η-AuSn$_{4}$ (Ccce, no. 68) | DFT-PBEsol | energy of formation: -0.13 eV per atom [measured: AuSn4 (Aea2): formation enthalpy -39.5 kJ/mol (by solution calorimetry)]
(010)-oriented La$_{5}$CoAu$_{2}$ surface (Pbam, no. 55), 12.4 Å thick | DFT-r2SCAN | density of states within about 0.2 eV of the Fermi level: 0.943 states/eV per atom
In$_{3}$N$_{2}$P (Cc, no. 9), neutral interstitial P, 36-atom cell, chemical potentials of the pure elements | DFT-HSE06 (remark: doubtful: it includes the strain energy of another functional's geometry) | defect formation energy: 2.98 eV
ZrTeS$_{4}$ (C2/m, no. 12), two-dimensional crystal, number of layers: 3 | GLLB-SC | hole mass (harmonic mean over directions): 0.321 m_e